Computed values

Task: estimate the GGA-PBEsol result for WTiRu6 [P-6m2] (remark: without LO-TO splitting).
Answer: highest Γ-point phonon frequency 237 1/cm

When ZnSe (zinc blende, F-43m) is measured, the highest zone-centre phonon is 205 cm⁻¹ (powder, 300 K, Raman scattering).
Q: What does GGA-PBEsol give for ZnSe [P3m1] (remark: without LO-TO splitting)?
A: The highest Γ-point phonon frequency is 244 1/cm.

Task: estimate the r²SCAN result for rock-salt ScSe [Fm-3m] (-0.75% biaxial strain in the (110) plane) (remark: without LO-TO splitting).
Answer: highest Γ-point phonon frequency 250 1/cm

Task: estimate the GGA-PBEsol result for GaAl2As3 [I-4m2] (at 3 GPa) (remark: without LO-TO splitting).
Answer: highest Γ-point phonon frequency 398 1/cm

Task: estimate the DFT-LDA result for Sb2Se2Te [R3m] (-3% axial strain in the [0001] direction) (remark: without LO-TO splitting).
Answer: highest Γ-point phonon frequency 188 1/cm

Task: estimate the HSE06+D3(BJ) result for Hf2Sn3S10 [P-3m1] (remark: without LO-TO splitting).
Answer: highest Γ-point phonon frequency 380 1/cm

Task: estimate the GGA-PBEsol result for 211 MAX phase Ta2AlC (-1.2% biaxial strain parallel to (10-10)) (remark: without LO-TO splitting).
Answer: highest Γ-point phonon frequency 700 1/cm

Q: What does r2SCAN+D3(BJ) give for InGaSSe [R3m] (remark: without LO-TO splitting)?
A: The highest Γ-point phonon frequency is 313 1/cm.

Q: What does HSE give for Zr2N2Te [P63/mmc] (-2% biaxial strain in the (0001) plane) (remark: without LO-TO splitting)?
A: The highest Γ-point phonon frequency is 599 1/cm.

Task: estimate the r²SCAN result for Mg2Y [I4/mmm] (remark: without LO-TO splitting).
Answer: highest Γ-point phonon frequency 236 1/cm

Task: estimate the r²SCAN result for LaCuAl6 [P4/mmm] (remark: without LO-TO splitting).
Answer: highest Γ-point phonon frequency 431 1/cm

Q: What does MACE-MPA-0 (machine-learned potential) give for Hf3ZrB2S2 [P3m1] (remark: without LO-TO splitting)?
A: The highest Γ-point phonon frequency is 463 1/cm.

Task: estimate the PET-OMAD-S (machine-learned potential) result for Mg3SnTe4 [I-42m] (remark: without LO-TO splitting).
Answer: highest Γ-point phonon frequency 252 1/cm

Experimentally, unstrained AgGaSe2 (I-42d) has a highest zone-centre phonon of 252.1 cm⁻¹ (polarised infrared spectroscopy).
Task: estimate the GGA-PBEsol result for AgGaSe2 [P-4m2] (+0.8% axial strain in the [110] direction) (remark: without LO-TO splitting).
Answer: highest Γ-point phonon frequency 258 1/cm

In the lab, unstrained TaS2 (2H, P63/mmc) shows a highest zone-centre phonon of 400 cm⁻¹ (Raman spectroscopy).
Q: What does rVV10 give for 1T-TaS2 [P-3m1] (+1.2% biaxial strain in the (0001) plane) (remark: without LO-TO splitting)?
A: The highest Γ-point phonon frequency is 355 1/cm.

Q: What does r²SCAN give for MgAg2SiTe4 [I-4] (remark: without LO-TO splitting)?
A: The highest Γ-point phonon frequency is 338 1/cm.

Q: What does SevenNet-l3i5 (machine-learned potential) give for Ti3Ge [Pm-3n] (remark: without LO-TO splitting)?
A: The highest Γ-point phonon frequency is 278 1/cm.

Task: estimate the HSE result for La3Mg2Ga [P-3m1] (remark: without LO-TO splitting).
Answer: highest Γ-point phonon frequency 208 1/cm

Task: estimate the EAM (force field) result for Ta4Au [Fmmm] (-3% (010) biaxial strain, out-of-plane dimension fixed) (remark: doubtful: it relaxed to a cell whose proportions differ from the given one's by over 8%; without LO-TO splitting).
Answer: highest Γ-point phonon frequency 186 1/cm

Q: What does DFT-LDA give for MoPt2 [Immm] (remark: without LO-TO splitting)?
A: The highest Γ-point phonon frequency is 194 1/cm.

Q: What does PET-OMat-S (machine-learned potential) give for MgNi2P2 [I4/mmm] (remark: without LO-TO splitting)?
A: The highest Γ-point phonon frequency is 476 1/cm.

Q: What does GGA-PBEsol give for Cu3Sn2Pb [R32] (remark: without LO-TO splitting)?
A: The highest Γ-point phonon frequency is 219 1/cm.

Q: What does Stillinger-Weber (force field) give for CdZn4Se4Te [Imm2] (at 1 GPa) (remark: without LO-TO splitting)?
A: The highest Γ-point phonon frequency is 333 1/cm.

Task: estimate the r²SCAN result for Cu2ZnIn2Se3S2 [Cm] (remark: without LO-TO splitting).
Answer: highest Γ-point phonon frequency 333 1/cm